Simulation summary

Calculations on Mg₂NiCu [No. 225] with SCAN yield a volume of 14.2 Å^3/atom.
With PET-OMat-S (machine-learned potential), we obtain for Fe₃MnSi₄ [No. 146] a volume of 11.1 Å^3/atom.
With r2SCAN meta-GGA, we obtain for Pu₂Pd₂In [No. 127] (remark: not the ground state) a volume of 23.0 Å^3/atom.
With DFT (PBEsol), we obtain for MgGeIn₂Sb₂O₈ [No. 8] a volume of 14.9 Å^3/atom.
Calculations on RhCu [No. 221] with optB86b-vdW yield a volume of 12.9 Å^3/atom.
Calculations on Li₂PbGeSe₄ [No. 121] with PET-OMat-S (machine-learned potential) yield a volume of 24.6 Å^3/atom.
When NiGe (Pnma) is measured, the volume is 13.40 Å³/atom (diffraction). With SCAN+rVV10, we obtain for NiGe [P213] a volume of 12.4 Å^3/atom.
Calculations on InGa₄Al₂Sb₇ [No. 160] (-1.5% biaxial strain parallel to (0001)) with r2SCAN meta-GGA yield a volume of 29.3 Å^3/atom.
Calculations on Cu₅SnSi [No. 123] (-3% uniaxial deformation along [110]) with r2SCAN meta-GGA yield a volume of 13.8 Å^3/atom.
When CO2 (Pa-3) is measured, the volume is 14.82 Å³/atom (150 K, diffraction). With rVV10, we obtain for carbon dioxide (CO₂) [No. 136] a volume of 14.0 Å^3/atom.
Calculations on chalcopyrite cadmium tin diarsenide with PET-MAD-S 1.6 (machine-learned potential) yield a volume of 28.4 Å^3/atom.
Experimentally, unstrained CuNbO3 (C2/m) has a volume of 13.54 Å³/atom (diffraction). Calculations on CuNbO₃ [No. 14] (+1% biaxial strain parallel to (001)) with r2SCAN meta-GGA yield a volume of 11.1 Å^3/atom.